{"formula": "YPd2Ge2", "sg": "No. 139", "case": "(100)-oriented surface, slab thickness = 8.4 Å", "xc": "SCAN+rVV10", "density of states within about 0.2 eV of the Fermi level [states/eV per atom]": 0.537}
{"formula": "Hf2Al", "sg": "No. 140", "case": "(100)-oriented surface, slab thickness = 13.5 Å", "xc": "r2SCAN+rVV10+SOC", "work function [eV]": 3.36}
{"formula": "InAl3Sb4", "sg": "R3m", "case": "(11-20) surface, 6.6 Å film", "xc": "N12", "electron affinity [eV]": 4.46}
{"formula": "ordered Mg0.4Zn0.6S0.2Te0.8", "sg": "No. 160", "case": "(11-20)-oriented surface, slab thickness = 6.4 Å", "xc": "HSEsol", "calculated smallest direct gap [eV]": 2.793}
{"formula": "Ta2NbGaN", "sg": "Cmc21", "xc": "HSE", "volume [Å³ per atom]": 14.3}
{"formula": "VMo4Si10", "sg": "No. 139", "xc": "rev-vdW-DF2", "remark": "doubtful: it includes the strain energy of another functional's geometry", "formation energy [eV per atom]": -0.46}
{"formula": "UIrSi3", "sg": "No. 107", "xc": "GGA-PBEsol", "volume [Å³ per atom]": 16.5}
{"formula": "NiAl2O4", "sg": "No. 141", "case": "Li incorporated on the Ni sublattice, 1 out of 4", "xc": "HSE", "net spin moment of the cell [μB]": 7, "largest spin moment on one atom [μB]": 2.093}
{"formula": "Ca4Cu3Zn", "sg": "No. 25", "case": "neutral missing Zn atom, relative to the pure elements, supercell of 32 atoms", "xc": "r²SCAN", "formation energy [eV]": 0.93}
{"formula": "PdNi5", "sg": "No. 189", "xc": "HSE12s", "calculated band gap [eV]": 0.00}
{"formula": "ordered CaRu2BSn0.5Si1.5", "sg": "No. 107", "xc": "PET-OMat-S (machine-learned potential)", "bulk modulus [GPa]": 133}
{"formula": "LuYO4", "case": "(010) thin film, ≈7-Å-thick layer with the outermost Lu substituted by La, indices in the ordered crystal's lattice basis", "xc": "HSE", "ionization energy [eV]": 4.93}
{"formula": "Ca2MnBiO6", "sg": "C2/m", "case": "(010) surface, 8.3 Å film", "xc": "PBEsol+DMFT", "remark": "not the ground state", "largest lasting moment of a d shell in the paramagnet [μB]": 3.017, "largest instantaneous moment of a d shell [μB]": 3.192}
{"formula": "Y4CNO2", "sg": "No. 139", "case": "neutral missing N atom, supercell of 32 atoms", "xc": "r²SCAN", "density of states within about 0.4 eV of the Fermi level [states/eV per atom]": 0.217}
{"formula": "Y4SbAsSe2", "sg": "No. 10", "case": "neutral As antisite on the Se site (site 1 of 2), supercell of 32 atoms", "xc": "r²SCAN", "mean outward shift of the defect site's first shell of neighbours [Å]": -0.079, "largest shift of a host atom [Å]": 0.090}
{"formula": "ordered InSe0.5S0.5", "sg": "No. 187", "xc": "rev-vdW-DF2", "lattice constant a [Å]": 3.973, "lattice constant c [Å]": 16.61}
{"formula": "Ca2NH", "sg": "No. 166", "case": "(11-20)-oriented surface, slab thickness = 14.1 Å", "xc": "GGA-PBEsol", "surface energy [J/m²]": 1.23}
{"formula": "orthorhombic PtSi", "sg": "No. 62", "measured": "a = 5.577, b = 3.587, c = 5.916 Å (diffraction, on the paper's own axes), density = 12.394 g/cm³ (MnP type, X-ray density)", "xc": "r²SCAN", "lattice constant a [Å]": 5.617, "lattice constant b [Å]": 3.613, "lattice constant c [Å]": 5.943, "density [g/cm³]": 12.29, "mean distance to the nearest neighbour [Å]": 2.416, "mean distance from Pt to its 10 nearest neighbours [Å]": 2.679}
{"formula": "Ba4Mg4AlGa3", "sg": "I4mm", "xc": "WC", "remark": "doubtful: it includes the strain energy of another functional's geometry", "energy of mixing from BaMgGa and BaMgAl in the P4/nmm structure [meV/atom]": 1.226}
{"formula": "V11Pt", "sg": "Immm", "case": "(001) surface, 18.7 Å film", "xc": "r2SCAN+SOC", "remark": "doubtful: it includes the strain energy of another functional's geometry", "surface energy [J/m²]": 3.06}
{"formula": "SnP2O6F2", "sg": "No. 147", "case": "Si incorporated on the P sublattice, 1 out of 6", "xc": "r2SCAN+D3(BJ)", "lattice constant a [Å]": 5.058, "lattice constant c [Å]": 6.618, "mean distance from the doped site to its 4 nearest neighbours [Å]": 1.599, "change in volume per atom [%]": 1.414}
{"formula": "CrPd4", "case": "(001) thin film, around 8 Å in thickness", "xc": "GGA-PBEsol", "remark": "not the ground state", "magnetic moment [μB per atom]": 0.66}
{"formula": "SrAg2S2", "sg": "No. 164", "xc": "GGA-PBEsol", "formation energy [eV per atom]": -0.91}
{"formula": "KAgZrF6", "sg": "P312", "case": "Br substituting for F, 8.33% Br", "xc": "HSE", "calculated widest gap near the Fermi level [eV]": 4.787, "calculated gap between filled and empty levels [eV]": 4.787}